RuFeF₈ (C2/m, #12) by r2SCAN → maximum local magnetic moment 3.99 Bohr magnetons, magnetization 0.00 T, energy gain of the FM state over the most stable alternative spin configuration -68 meV per magnetic atom
TaMnBr₆ (P-31m, #162) by r2SCAN+U (remark: the magnetic order is undecided) → maximum local magnetic moment 4.48 Bohr magnetons, magnetization 0.18 T, energy gain of the FM state over the most stable alternative spin configuration 0.2 meV per magnetic atom
RuVP₂ (P-3m1, #164) by r2SCAN → maximum local magnetic moment 0.76 Bohr magnetons, magnetization 0.00 T, abs((N_↑ − N_↓)/(N_↑ + N_↓)) at EF 0.0 %, energy gain of the FM state over the most stable alternative spin configuration -16 meV per magnetic atom
MnNH₃S (P-1, #2) by r2SCAN+rVV10 → maximum local magnetic moment 3.86 Bohr magnetons, magnetization 0.00 T, energy gain of the FM state over the most stable alternative spin configuration -238.7 meV per magnetic atom
Pd₂MgEu (P6₃/mmc, #194) by PBE → maximum local magnetic moment 6.66 Bohr magnetons, magnetization 0.00 T, abs((N_↑ − N_↓)/(N_↑ + N_↓)) at EF 0.0 %, energy gain of the FM state over the most stable alternative spin configuration -2 meV per magnetic atom
Sn₇Co₁₄Zr₁₃Te₆ (R3, #146) by r2SCAN → maximum local magnetic moment 1.63 Bohr magnetons, magnetization 0.00 T, energy gain of the FM state over the most stable alternative spin configuration -3 meV per magnetic atom
Ni₅Sr₂O₁₀Br₂ (P-1, #2) by r2SCAN+rVV10 (remark: the magnetic order is undecided) → maximum local magnetic moment 0.81 Bohr magnetons, magnetization 0.00 T, energy gain of the FM state over the most stable alternative spin configuration -1 meV per magnetic atom
MoCoP (P-62m) by r2SCAN → maximum local magnetic moment 0.23 Bohr magnetons, magnetization 0.06 T, abs((N_↑ − N_↓)/(N_↑ + N_↓)) at EF 21 %, energy gain of the FM state over the most stable alternative spin configuration 2 meV per magnetic atom
MnNaAs (P4/nmm, #129) by r2SCANh → maximum local magnetic moment 4.17 Bohr magnetons, magnetization 0.00 T, energy gain of the FM state over the most stable alternative spin configuration -382 meV per magnetic atom [lab value: ordered moment 4.01 μB (powder, for Mn, 14 K, neutron diffraction)]
RuCa₂O₃Cl (Cmcm, #63) by r2SCAN+rVV10 → maximum local magnetic moment 0.56 Bohr magnetons, magnetization 0.00 T, energy gain of the FM state over the most stable alternative spin configuration -43 meV per magnetic atom
MnH₂ (I4/mmm, #139) by r2SCAN → maximum local magnetic moment 2.63 Bohr magnetons, magnetization 1.88 T, abs((N_↑ − N_↓)/(N_↑ + N_↓)) at EF 80 %, energy gain of the FM state over the most stable alternative spin configuration 113 meV per magnetic atom
In₂Co₄NbTa (P4/mmm, #123) by r2SCAN → maximum local magnetic moment 1.36 Bohr magnetons, magnetization 0.00 T, abs((N_↑ − N_↓)/(N_↑ + N_↓)) at EF 0.0 %, energy gain of the FM state over the most stable alternative spin configuration -14 meV per magnetic atom
WMnSr₂O₆ (P2₁/c, #14) by PBEsol → maximum local magnetic moment 3.89 Bohr magnetons, magnetization 0.00 T, energy gain of the FM state over the most stable alternative spin configuration -49 meV per magnetic atom [lab value: ordered moment 4.54 μB (for Mn, 2.4 K, neutron powder diffraction)]
FeMn₂VP₄ (Cc, #9) by r2SCAN → maximum local magnetic moment 2.67 Bohr magnetons, magnetization 0.58 T, abs((N_↑ − N_↓)/(N_↑ + N_↓)) at EF 63 %, energy gain of the FM state over the most stable alternative spin configuration 9 meV per magnetic atom
Co₁₅Mn₂La₂ (R-3m, #166) by r2SCAN → maximum local magnetic moment 3.52 Bohr magnetons, magnetization 1.44 T, abs((N_↑ − N_↓)/(N_↑ + N_↓)) at EF 44 %, energy gain of the FM state over the most stable alternative spin configuration 91 meV per magnetic atom
Al₈Fe₄Mo (I4/mmm, #139) by r2SCAN → maximum local magnetic moment 1.86 Bohr magnetons, magnetization 0.40 T, abs((N_↑ − N_↓)/(N_↑ + N_↓)) at EF 1 %, energy gain of the FM state over the most stable alternative spin configuration 21.6 meV per magnetic atom